First-principles data

Ti2ZrNi4Sb4 [I-42m] was studied in PBEsol, where its hole mass (harmonic mean over directions) equals 0.832 m_e, its shear modulus (Hill average) equals 66.07 GPa, its Young's modulus (Hill average) equals 168.6 GPa, its elastic constant C11 equals 219.0 GPa, its elastic constant C12 equals 82.82 GPa and its elastic constant C13 equals 80.84 GPa. Tl2MnSnTe4 [I-42m] was studied in CAM-B3LYP, where its volume equals 35.8 Å³/atom. Experiment gives it a volume of 31.72 Å³/atom (175 K, diffraction). AsGa₂In₂P₂Sb [Pm, no. 6] was studied in HSE06, where its lowest optical phonon at the zone centre (negative if imaginary) equals 49.95 cm⁻¹. Within PBEsol, WMoCo2 [Cmmm] (on the lattice of TaMoCo2) is found to have a density of states within about 0.2 eV of the Fermi level of 0.755 states/eV per atom, a mean Fermi velocity of 3.947 10⁵ m/s, a largest spin moment on one atom of 0.000 μB, a Drude plasma energy (mean over directions) of 6.147 eV and a resistivity times mean free path, ρλ (mean over directions) of 7.716 10⁻¹⁶ Ω m². HgLi₂O₄Pb [I4̄2m, no. 121] was studied in WC (remark: doubtful: it includes the strain energy of another functional's geometry), where its formation energy equals -1.14 eV/atom. Ge2STeSe2 [Cm] was studied in r²SCAN+D3(BJ) (remark: doubtful), where its hole mass (harmonic mean over directions) equals 1.756 m_e. Rb2TeO3 [P321] (+1.5% biaxial strain in the (0001) plane) was studied in r2SCAN, where its volume equals 23.5 Å³/atom. Experimentally, unstrained Rb2TeO3 (C2/m) has a volume of 22.73 Å³/atom (diffraction). Within r2SCAN, AuHg₃Pt₂ [P4/mmm, no. 123] (under 3 GPa) (remark: without LO-TO splitting) is found to have a highest zone-center phonon frequency of 145 cm-1. Within r2SCAN, Ag₂SbSc [P4/mmm, no. 123] is found to have a resistivity times mean free path, ρλ (in the basal plane) of 18.22 10⁻¹⁶ Ω m² and a resistivity times mean free path, ρλ (along c) of 41.27 10⁻¹⁶ Ω m². AlMnSn [P4₂/mmc, no. 131] (fixed MnGaAl cell) was studied in PBEsol+DMFT, where its largest lasting moment of a d shell in the paramagnet equals 1.018 μB, its largest instantaneous moment of a d shell equals 2.069 μB and its mass enhancement of the quasiparticles equals 2.468. Within r2SCAN, antiperovskite NSbSr₃ [Pm3̄m, no. 221] ((001) in-plane biaxial strain of -1%) is found to have an energy relative to the unstrained cell of 2.310 meV/atom and a mean in-plane stress, positive in tension of -1.288 GPa. Within PBEsol, half-Heusler BiRhZr (remark: doubtful) is found to have a mean electronic relative permittivity of 18.85 and a long-wavelength refractive index (mean over directions) of 4.341. Within M11-L, Sr2Li2AsPO8 [Amm2] is found to have a calculated smallest direct gap of 4.173 eV. Within B3LYP, AlGa₃P₂Sb₂ [Cmm2, no. 35] (uniaxial [001] strain of +4.5%, laterally clamped) is found to have a lowest optical phonon at the zone centre (negative if imaginary) of 79.39 cm⁻¹. Au2GaBS4 [I-4] was studied in PBEsol (remark: without LO-TO splitting), where its highest zone-center phonon frequency equals 597 cm-1. MoPd₅ [P6̄2m, no. 189] was studied in PET-OMAD-S (machine-learned potential), where its formation energy equals -0.10 eV/atom. Within PBEsol, AgHfPd [P4/nmm, no. 129] (remark: doubtful: the average over energy may be far from the value at the Fermi level itself, and can even change the other way) is found to have a density of states within about 0.2 eV of the Fermi level of 0.617 states/eV per atom. Ag₃Y₂ [I4/mmm, no. 139] was studied in r2SCAN, where its lowest optical phonon at the zone centre (negative if imaginary) equals 77.74 cm⁻¹, its resistivity from phonons at 300 K (in the basal plane) equals 23.94 μΩ cm, its resistivity from phonons at 300 K (along c) equals 26.32 μΩ cm, its electron-phonon coupling constant λ equals 0.392 and its electrons' mean free path at 300 K equals 6.745 nm. SbSc₂Te [P4/mmm, no. 123] was studied in SCAN+rVV10, where its volume equals 25.2 Å³/atom. Within AM05, AgAu₆LiZn₄ [I4/mmm, no. 139] (remark: doubtful: it includes the strain energy of another functional's geometry) is found to have an energy of mixing from Au3AgZn2 and Au3LiZn2 in the P4/mmm structure of -2.145 meV/atom. Al₄BGaN₆ [Cm, no. 8] was studied in LDA (remark: doubtful: it includes the strain energy of another functional's geometry), where its formation energy equals -1.41 eV/atom. wurtzite mercury sulfide [P6₃mc, no. 186] was studied in r2SCAN (remark: doubtful: it includes the strain energy of another functional's geometry), where its energy relative to the zinc blende structure equals 1.77 meV/atom. P4SeS [P-1] was studied in r²SCAN+rVV10 (remark: without LO-TO splitting), where its highest zone-center phonon frequency equals 511 cm-1. C₄Hf₂TaV [I4/mmm, no. 139] was studied in RPA@r²SCAN, where its formation energy equals -0.76 eV/atom. Within N12, HNb₂ [C2/m, no. 12] is found to have a calculated band gap of 0.00 eV. Si₂YZn₂ [C2/m, no. 12] (fixed YAl₂Si₂ cell) was studied in LDA+SOC, where its density of states within about 0.2 eV of the Fermi level equals 0.310 states/eV per atom. Ba₄IPTe₂ [I4/mmm, no. 139] was studied in PET-OMAD-S (machine-learned potential), where its elastic constant C44 equals 8.96 GPa, its Poisson's ratio (Hill average) equals 0.270, its longitudinal speed of sound in a polycrystal equals 3.100 km/s, its transverse speed of sound in a polycrystal equals 1.740 km/s and its elastic Debye temperature equals 167.8 K. Within PET-OMat-S (machine-learned potential), Al₃Rh₂Ti [P4/mmm, no. 123] (remark: without LO-TO splitting) is found to have a highest zone-center phonon frequency of 367 cm-1. Al₂TaV [P4/mmm, no. 123] was studied in RPA@r²SCAN, where its formation energy equals -0.23 eV/atom. Within r2SCAN, ErMnNi4 [F-43m] is found to have a volume of 13.4 Å³/atom. Within HSE06, Al₂FeMn [P4/mmm, no. 123] ((100) in-plane biaxial strain of -1%) is found to have a volume of 14.1 Å³/atom. Within r2SCAN, GePbS₄ [I4̄, no. 82] is found to have a volume of 27.4 Å³/atom.